Simulation summary

Bi2Sb2STe5 (R3m), +1% uniaxial strain along [11-20] by HSE06+D3 → calculated smallest direct gap 0.739 eV, E_strain 0.290 meV/atom, applied uniaxial stress (σ > 0 for tension) 0.572 GPa
TlHCl2 (P2_1/m) by HSE06 → calculated smallest direct gap 4.424 eV
ZnPb4Se5 (R-3m) by LDA (remark: doubtful: the gap is so narrow that the bands may be crossed or inverted) → calculated smallest direct gap 0.223 eV
C24H16F4I2N2 (P-1), +2.4% uniaxial strain along [010], other dimensions held by rVV10 → calculated smallest direct gap 3.139 eV
PbCd2SSe2 (P3m1) by r2SCANh → calculated smallest direct gap 1.858 eV
C8H6Se2 (P2_1/c), at 1 GPa by HSE06+D3 → calculated smallest direct gap 3.313 eV, mh* (harmonic average over directions) 2.202 m_e
BeHg3S4 (P-43m), (001)-plane biaxial strain: -1.2% by HSE06 → calculated smallest direct gap 1.533 eV, mh* (harmonic average over directions) 0.827 m_e, E_strain 1.510 meV/atom, avg. in-plane stress (+ = tension) -0.894 GPa
PN2Cl5 (P1), at 1.5 GPa by rev-vdW-DF2 → calculated smallest direct gap 2.523 eV
KAg3ZrSe2S2 (Cmm2), (001)-plane biaxial strain: +3% by AM05 → calculated smallest direct gap 2.025 eV
C12H24N2Te2 (P-1) by evGW@r2SCAN → calculated smallest direct gap 3.696 eV
C16H4F10N4 (P-1), at 1 GPa by r2SCAN+rVV10 → calculated smallest direct gap 2.227 eV
Zn2Pb5S5Se2 (Cm) by MGGAC → calculated smallest direct gap 1.675 eV
C2H16B9N (P2_1) by DD-PBE0 → calculated smallest direct gap 5.775 eV
Cu4Zn2SiGeSe6Te2 (Pm), +5.4% shear strain between [010] and [100] by B1WC → calculated smallest direct gap 0.861 eV
Sr2Nb2O7 (C2/m) by evGW0@r2SCAN → calculated smallest direct gap 6.604 eV; vs lab value: Sr2Nb2O7 (layered perovskite, Cmc21): band gap = 3.87 eV (powder, UV-vis diffuse reflectance spectroscopy)
wurtzite ZnS by rVV10 → calculated smallest direct gap 1.814 eV; vs lab value: band gap = 3.91 eV (2H, 2 K, gap at Gamma)
PbIn2SnO6 (R-3) by HLE17 → calculated smallest direct gap 2.436 eV
SrPbW2O8 (I-4) by GW (G0W0 from r2SCAN) → calculated smallest direct gap 5.939 eV
Ca2AgBiTe4 (P2/m) by AM05 → calculated smallest direct gap 0.383 eV
C4H8N2O2Se (P-1) by DSH → calculated smallest direct gap 5.112 eV
Ca2Cu2ZnO2S2 (I4/mmm), (100)-plane biaxial strain: +1.5% by GGA-PBEsol → calculated smallest direct gap 1.110 eV
C14H14N4O6 (P-1), at 6 GPa by TPSSh → calculated smallest direct gap 3.113 eV
NOCl (Pnma), at 3 GPa by HSE06+D3 → calculated smallest direct gap 2.822 eV
cyclododecasulfur (S), (010)-plane biaxial strain: +1.6% by evGW0@r2SCAN → calculated smallest direct gap 4.065 eV